Calculated properties

## NaCl-type terbium nitride
B3LYP results
B_0: 162 GPa
experiment: bulk modulus 176 GPa (high-pressure X-ray powder diffraction to 43 GPa)

## Na3Sn2ClF6 (R-3c)
BLYP results
atomic volume: 19.5 A^3/atom

## brown phase BaNd2CuO5
HSE06+D3 results
remark: 4f moments left out
net magnetization: 0.11 Bohr magnetons per atom

## chromium(III) oxychloride (CrOCl) (No. 59)
BEEF-vdW results
lattice constant a: 3.238 angstrom
unit-cell parameter b: 3.901 angstrom
unit cell dimension c: 8.158 angstrom
experiment: a = 3.179 Å (on the paper's own axes)

## HoNiSb (F-43m), on the r2SCAN structure
r²SCANh results
remark: 4f levels left out
calculated E_gap: 0.68 eV
experiment: band gap 0.15 eV (thermal activation gap)

## magnetite (iron(II,III) oxide)
LAK results
ΔH_f: -1.79 eV atom⁻¹
experiment: formation enthalpy -1118.4 kJ/mol (magnetite, α, 298 K)

## pyrite iron disulfide (No. 205)
PBE+D3 results
calculated E_gap: 0.35 eV

## Ba2YCu3O7 (Pmmm)
revTPSS results
aggregate shear modulus: 63.2 GPa
E_iso: 163 GPa
Poisson coefficient ν in the isotropic approximation: 0.286
second-order elastic constant C11: 236 GPa
second-order elastic constant C12: 123 GPa
second-order elastic constant C13: 70.4 GPa
experiment: shear modulus 63.1 GPa (corrected for porosity, extrapolated to 0 K, by ultrasonic pulse-echo measurement, on a polycrystal), Young's modulus 182 GPa (orthorhombic, 300 K, self-flux grown, AFM force spectroscopy), Poisson's ratio 0.26 (nominal oxygen content)